Calculations on InNi2Th2 (P4/mbm) with r2SCAN+rVV10 yield a volume of 21.3 Å³/atom. With r²SCAN, we obtain for nitratine (NaNO3) (R-3c) a volume of 12.2 Å³/atom. In experiments on it, the volume is 12.48 Å³/atom (293 K, diffraction). With r²SCAN, we obtain for AgYS2 (Pm) a volume of 21.5 Å³/atom. With r2SCAN+rVV10, we obtain for PtTi3 (Pm-3n) a volume of 15.8 Å³/atom. In experiments on PtTi3 (Pm-3n), the volume is 15.91 Å³/atom (diffraction). Calculations on Re3Au2Se6 (C2/c) with r²SCAN yield a volume of 24.7 Å³/atom. Calculations on PbRhBa (Pnma) with PBE yield a volume of 27.4 Å³/atom. Calculations on ScZrNi2Pb2 (R3m) with r²SCAN yield a volume of 20.0 Å³/atom. With r²SCAN, we obtain for IrGe (Pnma) a volume of 15.6 Å³/atom. In experiments on it, the volume is 15.37 Å³/atom (diffraction). With r²SCAN, we obtain for TmSeO3Cl (Pnma) a volume of 17.8 Å³/atom. With r²SCAN, we obtain for Ir3ScC (Pm-3m) a volume of 13.9 Å³/atom. With PBE, we obtain for Cu5Y2As5 (I4/mmm) a volume of 17.1 Å³/atom. With r2SCAN+rVV10, we obtain for Cs3Re3S4I4 (Fm-3m) a volume of 35.2 Å³/atom. In experiments on it, the volume is 35.50 Å³/atom (diffraction). Calculations on B35 SnCo with r²SCAN yield a volume of 16.7 Å³/atom. Calculations on rhombohedral tungsten(IV) sulfide with r2SCAN+D4 yield a volume of 18.2 Å³/atom. As measured, it has a volume of 17.74 Å³/atom (diffraction). With r2SCAN+rVV10, we obtain for CuYCaI6 (P312) a volume of 36.8 Å³/atom. Calculations on SrRb2Cl4 (I-42d) with r²SCAN yield a volume of 29.9 Å³/atom. Calculations on SnPtHo (P-62m) with r²SCAN yield a volume of 21.3 Å³/atom. Experiment gives it a volume of 21.00 Å³/atom (diffraction). With r²SCAN, we obtain for I-copper tungsten sulfide a volume of 22.3 Å³/atom. Calculations on ZnPtBa (P63/mmc) with r2SCAN+rVV10 yield a volume of 25.5 Å³/atom. Calculations on BaMgGe (P4/nmm) with PBE yield a volume of 29.2 Å³/atom. As measured, it has a volume of 28.42 Å³/atom (diffraction). Calculations on Y5In3 (P63/mcm) with PBE yield a volume of 29.4 Å³/atom. With r²SCAN, we obtain for thallium(I) metavanadate (TlVO3) (Pbcm) a volume of 16.7 Å³/atom. Calculations on Al3Ni2Th (P6/mmm) with r²SCAN yield a volume of 16.4 Å³/atom. Calculations on Sc3Si2 (P4/mbm) with PBE yield a volume of 19.4 Å³/atom. With r²SCAN, we obtain for Zr2Sr3O7 (I4/mmm) a volume of 14.9 Å³/atom. Calculations on NaMgSbO4 (Pc) with r²SCAN yield a volume of 13.2 Å³/atom. With r²SCAN, we obtain for LaCuSi (I41md) a volume of 21.4 Å³/atom. Experiment gives LaCuSi (P63/mmc) a volume of 21.41 Å³/atom (diffraction). Calculations on Pt2HfAl (P63/mmc) with r2SCAN+rVV10 yield a volume of 16.8 Å³/atom. With r²SCAN, we obtain for Na2LiBaH5 (I4/mcm) a volume of 13.9 Å³/atom. Calculations on YCuAs2 (P4/nmm) with r²SCAN yield a volume of 18.7 Å³/atom. Measurements on it find a volume of 18.67 Å³/atom (293 K, diffraction). With r²SCAN, we obtain for ThLa3ON3 (Pm-3m) a volume of 17.8 Å³/atom. Calculations on Hf2TiO3 (P-62m) with r²SCAN yield a volume of 11.8 Å³/atom.